Computed values

Cs2BaHfS4 (P-3m1), Sc_Ba, 1 in 4
functional: WC
remark: doubtful: it includes the strain energy of another functional's geometry
ΔE_sub: -2.1 eV

NaLi3C2O6 (C2/m)
functional: RPBE+D3
remark: doubtful: it includes the strain energy of another functional's geometry
formation enthalpy: -1.7 eV per atom

CdZn2Te3 (P3m1), neutral Zn-on-Cd antisite, 24-atom cell
functional: DFT-HSE06
calculated max. energy gap near EF: 1.733 eV
calculated E_gap (HOMO-LUMO): 1.733 eV

Si4Ge3Sn (P3m1)
functional: DFT-r2SCAN
DOS near EF (about ±0.4 eV): 0.074 states/eV per atom

Ga2AlP2Sb (Imm2), Ge_Ga (next to 2 P and 2 Sb), under -2.25% of biaxial strain in the (001) plane ({001} on the underlying tetragonal axes), 1 in 10
functional: DFT-r2SCAN
calculated max. energy gap near EF: 0.818 eV
calculated E_gap (HOMO-LUMO): 0.000 eV

alpha-Ta2C (P-3m1), (10-10) surface, 8.1 Å film
functional: DFT-PBE
WF: 3.7 eV

HfTiSi2, (010)-oriented slab, about 10 Å thick (on the ordered crystal's own axes), with Ta for the outermost Hf
functional: DFT (LDA)
total magnetic moment per atom: 0.0 μB/atom

CuPt-ordered GaAlAs2
functional: DFT (LDA)
calculated max. energy gap near EF: 0.508 eV
calculated E_gap (HOMO-LUMO): 0.508 eV

stishovite (silicon dioxide) (P4_2/mnm), P_O, 1 in 16
functional: DFT-r2SCAN
net μ_spin per cell: 0.999 Bohr magnetons
highest spin moment of any atom: 0.440 Bohr magnetons

AlIn3O6 (R3)
functional: DFT (LDA)
volume per atom: 11 Å³ per atom

W6C5 (C2/m)
functional: DFT-PBEsol
shortest nearest-neighbor distance: 2.118 angstrom

GaAlAsSb (P3m1), (11-20) surface, 4.2 Å film
functional: DFT-PBEsol
electron affinity χ: 3.8 eV

AgBi2S3Br (P21/m)
functional: DFT-PBEsol
a: 7.706 angstrom
lattice parameter b: 3.981 angstrom
c-axis lattice parameter: 10.86 angstrom
theoretical density: 7.149 g/cc
average nearest-neighbor distance ⟨dNN⟩: 2.716 angstrom
lattice parameter β (conventional cell): 101.9 deg

Pt2NiTe3 (C2/m), (001) surface, 7.6 Å film
functional: DFT-PBEsol
remark: doubtful
shortest nearest-neighbor distance: 2.387 angstrom

YScTaNbO8 (P2)
functional: r²SCAN+D3(BJ)-ATM
formation enthalpy: -3.5 eV per atom

LiScS2 (P-6m2), (11-20) surface, 17.4 Å film
functional: DFT-PBEsol
surface energy per unit area: 0.4 J/m^2

BiAsSeTe2 (R3m), two-dimensional (2D) nanosheet, 2 layers
functional: HSE06@PBE
remark: doubtful
IP: 5.0 eV

CaFe2PAs (I4mm)
functional: DFT-PBEsol
DOS near EF (about ±0.2 eV): 0.450 states/eV per atom

GeSiO4 (Cmmm), (010) surface, 6.1 Å film
functional: DFT-PBEsol
electron affinity χ: 5.5 eV

CdNiS2 (P3m1)
functional: DFT (LDA)
highest spin moment of any atom: 0.707 Bohr magnetons

beta-digallium triselenide (Cc)
functional: LAK
calculated electronic band gap: 1.9 eV
experiment: band gap 2.04 eV (β, 77 K, indirect, electroabsorption)

Bi4Sb4Te5Se7 (P2/m)
functional: PBE+D3(BJ)
theoretical density: 7.117 g/cc
average nearest-neighbor distance ⟨dNN⟩: 2.953 angstrom
a: 7.250 angstrom
lattice parameter b: 4.190 angstrom
c-axis lattice parameter: 19.46 angstrom
lattice parameter β (conventional cell): 97.23 deg

InGa2Sb3 (I-4m2)
functional: PET-MAD-S 1.6 (machine-learned potential)
modulus of rigidity (Hill average): 25.45 GPa
modulus of elasticity (Hill average): 64.33 GPa
C11: 83.72 GPa
C12: 17.67 GPa
C13: 34.35 GPa
C33: 68.37 GPa

Cs2LiGaF6 (P-3m1)
functional: DFT (LDA)
calculated electronic band gap: 6.4 eV

bismuthinite (bismuth trisulfide) (Pnma)
functional: PET-OMat-S (machine-learned potential)
volume per atom: 26 Å³ per atom
experiment: volume 25.35 Å³/atom (diffraction)

Sn2Si5C5 (Cm)
functional: DFT-r2SCAN
average distance from Sn to its 3 nearest neighbors: 2.558 angstrom

NaTl-type LiZn (Fd-3m), (111) surface, 14.2 Å film
functional: revPBE
remark: doubtful: the k-mesh, or the interpolation on it, may be too coarse
DOS near EF (about ±0.2 eV): 0.331 states/eV per atom

KH2OBr2Cl (Pc)
functional: MACE-MPA-0 (machine-learned potential)
modulus of rigidity (Hill average): 2.25 GPa
modulus of elasticity (Hill average): 5.94 GPa
highest Γ-point phonon frequency of the simulation cell: 3670 1/cm
VRH Poisson's ratio: 0.324
polycrystalline longitudinal elastic wave velocity vl: 1.961 km/s
shear sound speed (polycrystalline): 1.002 km/s

Ru, (111) film, about 11 Å thick
functional: DFT-PBE
DOS near EF (about ±0.2 eV): 1.262 states/eV per atom

NiP2O6 (P-31m), (11-20) surface, 6.7 Å film
functional: DFT-PBEsol
remark: not the ground state
total magnetic moment per atom: 0.2 μB/atom

TiGeSi (C2/c)
functional: DFT-PBE
a: 4.936 angstrom
lattice parameter b: 8.471 angstrom
c-axis lattice parameter: 4.996 angstrom
theoretical density: 5.430 g/cc
average nearest-neighbor distance ⟨dNN⟩: 2.589 angstrom
lattice parameter β (conventional cell): 119.5 deg

WMoSSe3 (Pmn21), sheet, 1 layer
functional: DFT (LDA)
calculated lowest direct band-gap energy E_dir: 1.530 eV